First-principles data

DFT (r2SCAN) gives cubic MoO3 (No. 198) a volume of 12.8 A^3/atom. Experiment gives MoO3 (Pnma) a volume of 12.69 Å³/atom (diffraction).
r2SCAN+rVV10 gives NdAgS2 (R-3m) (remark: 4f moments left out) a magnetization M of 0.00 μB/atom.
r2SCAN+rVV10 predicts that cubic Rb3AsSe3 (No. 198) has a magnetization M of 0.00 μB/atom.
DD-RSH-CAM with spin-orbit coupling predicts that tetragonal CuHgBeAlTe4 (No. 82) has a theoretical DD-RSH-CAM minimum direct gap minus fundamental gap of 0.00 eV.
DFT (r2SCAN) gives tetragonal W5Si6 (No. 139) a shear modulus of elasticity of 184 GPa and a Young modulus of 443 GPa.
DFT (r2SCAN) gives tetragonal ZrP2 (No. 140) a formation enthalpy of -1.10 eV atom⁻¹.
HSE06+D3 predicts that orthorhombic Ba3Ca(PF6)8 (No. 42) has a magnetization M of 0.00 μB/atom.
G₀W₀@r2SCAN gives orthorhombic MgB4 (No. 62) a theoretical Eg^G₀W₀ of 0.79 eV.
DFT (r2SCAN) gives orthorhombic LiWMoAl2B2 (No. 63) a shear modulus of elasticity of 118 GPa and a Young modulus of 283 GPa.
DFT (r2SCAN) gives trigonal Y6Al4Zr6N9 (No. 164) a magnetization M of 0.00 μB/atom.
DFT (r2SCAN) gives PaCo2Zn (P63/mmc) a density of 11.08 g/cm³, an energy relative to competing phases of 57 meV per atom, a crystal binding energy relative to isolated atoms of 4.49 eV atom⁻¹ and a DOS at EF of 0.80 per eV per atom.
r2SCAN+rVV10 predicts that ZnIn2S4 (P21/m) has a magnetization M of 0.00 μB/atom.
DFT (r2SCAN) gives orthorhombic V3NiO (No. 63) (without spin polarization) a volume of 11.0 A^3/atom.
DFT (r2SCAN) predicts that trigonal Ta3C2 (No. 164) has a volume of 12.8 A^3/atom.
DFT (r2SCAN) gives CuFeS2 (Pna21) a bulk modulus B of 83 GPa. When CuFeS2 (chalcopyrite, tetragonal, I-42d) is measured, the bulk modulus is 69.9 GPa (powder, high-pressure X-ray diffraction).
DFT (r2SCAN) predicts that rhombohedral Ca3TeO6 (No. 146) has a bulk modulus B of 113 GPa.